Q: What does PBE give for A15 V3Si?
A: The unit-cell parameter a is 4.701 Å.
When V3Si (Pm-3n) is measured, a = 4.724 Å (A15).

Q: What does RPBE give for Ta2Ba3Se9 (P21/c) (remark: it relaxed far from the starting structure)?
A: The unit-cell parameter a is 7.760 Å, the cell length b is 13.135 Å, the c lattice constant is 18.361 Å and the β angle is 90.87 deg.
Experiment gives Ta2Ba3Se9 (P21/c) a = 7.358, b = 12.374, c = 17.593 Å (monoclinic Ba3TM2Se9 type, 273 K, single-crystal XRD, on the paper's own axes).

Task: estimate the r²SCAN result for wolframite TaInO4 (P2/c).
Answer: unit-cell parameter a 4.838 Å, cell length b 5.801 Å, c lattice constant 5.170 Å and β angle 91.33 deg
When TaInO4 (P2/c) is measured, a = 4.826, b = 5.775, c = 5.155 Å (wolframite, powder XRD, on the paper's own axes).

Task: estimate the vdW-DF2 result for Hf3Ge2 (P4/mbm).
Answer: unit-cell parameter a 7.310 Å and c lattice constant 3.771 Å
In the lab, it shows a = 7.06, c = 3.72 Å (U3Si2 type).

Task: estimate the optB86b-vdW result for alamosite (PbSiO3).
Answer: unit-cell parameter a 11.218 Å, cell length b 7.052 Å, c lattice constant 13.009 Å and β angle 119.45 deg
Measurements on PbSiO3 (P2/c) find a = 11.195, b = 7.037 Å (single crystal, single-crystal X-ray diffraction, on the paper's own axes).

Task: estimate the B3LYP result for gamma-CuI (F-43m).
Answer: unit-cell parameter a 6.223 Å
In experiments on CuI (F-43m), a = 6.05 Å (zincblende, 298 K).

Q: What does r2SCAN+D4 give for V2Ag4O7 (Pbca)?
A: The unit-cell parameter a is 10.804 Å, the cell length b is 13.821 Å and the c lattice constant is 18.573 Å.

Task: estimate the PBEsol result for B20 CrSi.
Answer: unit-cell parameter a 4.550 Å
As measured, it has a = 4.629 Å (cubic B20, X-ray diffraction).

Task: estimate the rVV10 result for BeAlSiO5H (P21/c).
Answer: unit-cell parameter a 4.678 Å, cell length b 14.473 Å, c lattice constant 4.832 Å and β angle 100.32 deg
Measurements on BeAlSiO5H (P21/c) find c = 4.633 Å (euclase, monoclinic, single crystal, 300 K, P21/a setting, single-crystal XRD, on the paper's own axes).

Q: What does r2SCAN0 give for IrNb3 (Pm-3n)?
A: The unit-cell parameter a is 5.128 Å.
Experiment gives IrNb3 (Pm-3n) a = 5.131 Å (A15, 298 K).

Task: estimate the PBE0 result for Eu2O2(SO4) (C2/c).
Answer: unit-cell parameter a 13.820 Å, cell length b 4.178 Å, c lattice constant 8.110 Å and β angle 107.45 deg

Q: What does PBEsol give for CdGdCsSe3 (Cmcm)?
A: The unit-cell parameter a is 4.258 Å, the cell length b is 15.824 Å and the c lattice constant is 11.041 Å.
When it is measured, a = 4.278, b = 15.832, c = 11.155 Å (153 K, diffraction, on the paper's own axes).

Q: What does r2SCANh give for B2 AlCo?
A: The unit-cell parameter a is 2.850 Å.
In the lab, it shows a = 2.86 Å (CsCl type).

Task: estimate the r2SCANh result for α-BeSO4.
Answer: unit-cell parameter a 4.492 Å and c lattice constant 6.899 Å
Experimentally, it has a = 4.49, c = 6.9 Å (diffraction).

Task: estimate the rev-vdW-DF2 result for MnBi2Te4 (R-3m).
Answer: unit-cell parameter a 4.321 Å and c lattice constant 41.017 Å
In the lab, it shows a = 4.309, c = 40.679 Å (10 K, neutron powder diffraction).

Q: What does LDA give for β-Ga2O3 (C2/m)?
A: The unit-cell parameter a is 12.135 Å, the cell length b is 3.016 Å, the c lattice constant is 5.751 Å and the β angle is 103.75 deg.
Experimentally, Ga2O3 (C2/m) has a = 12.214, b = 3.037, c = 5.798 Å (beta (monoclinic), on the paper's own axes).

Q: What does vdW-DF2 give for rhombohedral BiI3 (R-3)?
A: The unit-cell parameter a is 7.889 Å and the c lattice constant is 21.513 Å.
Experimentally, it has a = 7.525, c = 20.72 Å (rhombohedral layered, hexagonal setting, X-ray diffraction).

Task: estimate the HSE06 result for InTi2C MAX phase.
Answer: unit-cell parameter a 3.115 Å and c lattice constant 14.125 Å
When InTi2C (P63/mmc) is measured, a = 3.13, c = 14.06 Å (MAX phase).

Task: estimate the HSE06+D3 result for NaCeP2Se6 (P21/c).
Answer: unit-cell parameter a 11.947 Å, cell length b 7.566 Å, c lattice constant 11.487 Å and β angle 112.00 deg

Task: estimate the r2SCAN+D4 result for CuFeS2 (I-42d).
Answer: unit-cell parameter a 5.240 Å and c lattice constant 10.348 Å
In experiments on it, a = 5.29, c = 10.422 Å (chalcopyrite, tetragonal, 300 K, powder neutron diffraction).

Task: estimate the rVV10 result for AlTiNi2 (Fm-3m).
Answer: unit-cell parameter a 5.915 Å
In the lab, it shows a = 5.85 Å (L2_1 (Heusler)).

Q: What does PBEsol give for CsCdInTe3 (C2/c)?
A: The unit-cell parameter a is 12.553 Å, the cell length b is 12.553 Å, the c lattice constant is 24.350 Å and the β angle is 97.42 deg.

Q: What does r2SCAN+D4 give for SrLiBO3 (P21/c)?
A: The unit-cell parameter a is 6.394 Å, the cell length b is 6.721 Å, the c lattice constant is 7.580 Å and the β angle is 121.88 deg.
In experiments on it, a = 6.476, b = 6.684 Å (diffraction, on the paper's own axes).

Task: estimate the vdW-DF-cx result for LiCa3OsO6 (R-3c).
Answer: unit-cell parameter a 9.203 Å and c lattice constant 10.723 Å
Experimentally, LiCa3OsO6 (R-3c) has a = 9.274, c = 10.78 Å (290 K, diffraction).